First-principles data

DD-RSH-CAM predicts that AgAlS2 in R-3m, No. 166 ((0001) in-plane biaxial strain of -1%) has a calculated smallest direct gap of 3.122 eV. As measured, unstrained AgAlS2 (chalcopyrite, I-42d) has a band gap of 3.13 eV.
PBEsol gives CrMn2Ru in Fm-3m (remark: doubtful) an elastic constant C12 of 145.6 GPa, an elastic constant C44 of 108.0 GPa, a largest spin moment on one atom of 2.707 μB, a Poisson's ratio (Hill average) of 0.319, a longitudinal speed of sound in a polycrystal of 5.470 km/s and a transverse speed of sound in a polycrystal of 2.823 km/s.
PBEsol+SOC gives RuB in P6_3/mmc, No. 194 a lowest optical phonon at the zone centre (negative if imaginary) of 209.0 cm⁻¹.
BEEF-vdW gives SrWF6 in P312, No. 149 a lowest optical phonon at the zone centre (negative if imaginary) of 55.65 cm⁻¹.
PBEsol gives Ba4SSe3 in P4/mmm, No. 123 a static permittivity of 14.6.
r2SCAN+rVV10 gives BaNiZn in P6_3/mmc, No. 194 a density of states within about 0.2 eV of the Fermi level of 0.488 states/eV per atom.
PET-OMat-S (machine-learned potential) predicts that bcc Mo (under uniaxial strain of +0.5% in the [110] direction) has a volume of 15.8 Å³ per atom. As measured, unstrained Mo (Im-3m) has a volume of 15.59 Å³/atom (diffraction).
PBE0 gives Ga2AlSbAs2 in Cm a calculated band gap of 1.95 eV.
LDA gives CaSnTe2 in P4/mmm, No. 123 ((001) in-plane biaxial strain of -3%) a volume of 28.6 Å³ per atom.
r2SCAN gives Sr2HgO2Cl2 in C2/m (+0.5% biaxial strain in the (001) plane) a lowest optical phonon at the zone centre (negative if imaginary) of 36.78 cm⁻¹, a mean electronic relative permittivity of 3.309 and a long-wavelength refractive index (mean over directions) of 1.819.
LDA predicts that Ta2Si3C5 in P3m1, No. 156 (-2.25% [0001] uniaxial strain, lateral dimensions fixed) has a density of states within about 0.2 eV of the Fermi level of 0.287 states/eV per atom.
MS-PBEl gives AuAs in P4/nmm (on the lattice of InAs) a calculated band gap of 0.00 eV.
PET-OMat-S (machine-learned potential) predicts that La3Zn2Ga in P4/mmm has a shear modulus (Hill average) of 22.60 GPa, a Young's modulus (Hill average) of 58.28 GPa, an elastic constant C11 of 63.39 GPa, an elastic constant C12 of 37.51 GPa, an elastic constant C13 of 37.33 GPa and an elastic constant C33 of 63.68 GPa.
PBEsol gives SrInAlGe2 in P3m1, No. 156 (remark: doubtful) a Drude plasma energy (in the basal plane) of 2.289 eV.
mBJ predicts that Ag3Tl2BiO6 in C2/m, No. 12 ((100) in-plane biaxial strain of -0.8%) has a calculated smallest direct gap of 2.001 eV.
LAK gives TaW3Mo4 in Pmmm, No. 47 ((100) in-plane biaxial strain of -1.5%) a density of states within about 0.2 eV of the Fermi level of 0.439 states/eV per atom.